Simulation summary

| Formula | Symmetry | Case | experiment | Theory | Remark | Result |
|---|---|---|---|---|---|---|
| rhombohedral bismuth selenide | R-3m | vanadium substitutional on bismuth, 1 in 14 | undoped Bi2Se3 (rhombohedral, R-3m): band gap 0.3 eV (single crystal) | HISS | doubtful | calculated maximum bandgap in the neighbourhood of the Fermi energy 1.165 eV; calculated occupied-unoccupied gap 1.165 eV |
| chalcopyrite-type zinc tin antimonide | - | bismuth substitutional on antimony, 1 in 16 | undoped ZnSnSb2 (I-42d): band gap 0.4 eV | HISS | - | calculated maximum bandgap in the neighbourhood of the Fermi energy 0.793 eV; calculated occupied-unoccupied gap 0.793 eV |
| monoclinic In2Ga6P7As | Cm | neutral gallium monovacancy (site 2 of 4), 32-atom cell | - | HSE06 | - | calculated maximum bandgap in the neighbourhood of the Fermi energy 1.033 eV; calculated occupied-unoccupied gap 0.000 eV |
| orthorhombic Ga2Al3PAs4 | Imm2 | neutral aluminum-on-gallium antisite defect (next to 4 As), 30-atom cell | - | DD-r2SCANH | - | calculated maximum bandgap in the neighbourhood of the Fermi energy 2.288 eV; calculated occupied-unoccupied gap 2.288 eV |
| In2Ga2P3As | Pm | - | - | HSE12 | - | calculated maximum bandgap in the neighbourhood of the Fermi energy 1.529 eV; calculated occupied-unoccupied gap 1.529 eV |
| Al2S3 | I41md | Br substituting for S (3-fold site), 1 in 24 | undoped Al2S3 (α, P61): band gap 4.1 eV (300 K) | HSE06 | - | calculated maximum bandgap in the neighbourhood of the Fermi energy 4.109 eV; calculated occupied-unoccupied gap 0.000 eV |
| triclinic K3H2GeNO3 | P-1 | silicon substitutional on germanium, 1 in 4 | - | DD-RSH-CAM | - | calculated maximum bandgap in the neighbourhood of the Fermi energy 7.250 eV; calculated occupied-unoccupied gap 7.250 eV |
| cadmium iodide (CdI2) | - | neutral cadmium monovacancy in a sheet, 36-atom cell | - | r2SCAN | - | calculated maximum bandgap in the neighbourhood of the Fermi energy 2.836 eV; calculated occupied-unoccupied gap 0.031 eV |
| triclinic Ca2NiTe4O10Cl2 | P-1 | - | - | M08-HX | - | calculated maximum bandgap in the neighbourhood of the Fermi energy 7.367 eV; calculated occupied-unoccupied gap 7.367 eV; maximum local spin moment 1.756 μB |
| monoclinic Cd2HgZn3Se6 | Cm | neutral mercury-on-cadmium antisite defect (site 1 of 2), 36-atom cell | - | rMS-RPBEl | - | calculated maximum bandgap in the neighbourhood of the Fermi energy 0.666 eV; calculated occupied-unoccupied gap 0.666 eV |
| monoclinic Cd4HgZn3Se8 | Cm | neutral selenium monovacancy (site 5 of 8), 32-atom cell | - | N12-SX | - | calculated maximum bandgap in the neighbourhood of the Fermi energy 1.576 eV; calculated occupied-unoccupied gap 1.576 eV |
| orthorhombic FrHO | Cmc21 | sulfur substitutional on oxygen, 25% S | - | HSE06 | - | calculated maximum bandgap in the neighbourhood of the Fermi energy 2.457 eV; calculated occupied-unoccupied gap 2.457 eV |
| monoclinic InGa7Se4S4 | Pm | - | - | MS1 | - | calculated maximum bandgap in the neighbourhood of the Fermi energy 1.601 eV; calculated occupied-unoccupied gap 1.601 eV |
| cation-ordered rock-salt lithium orthoniobate | - | - | - | GW (G₀W₀@r2SCAN) | - | calculated maximum bandgap in the neighbourhood of the Fermi energy 6.179 eV; calculated occupied-unoccupied gap 6.179 eV |
| ramsdellite-type titanium dioxide | - | lead substitutional on titanium, 1 in 8 | undoped TiO2 (anatase, I41/amd): band gap 3.2 eV | HSE06 | - | calculated maximum bandgap in the neighbourhood of the Fermi energy 3.639 eV; calculated occupied-unoccupied gap 3.639 eV |
| rhombohedral Al6As5Sb | R3 | tin substitutional on antimony, 1 in 4 | - | B1WC | doubtful: the k-mesh, or the interpolation on it, may be too coarse | calculated maximum bandgap in the neighbourhood of the Fermi energy 1.396 eV |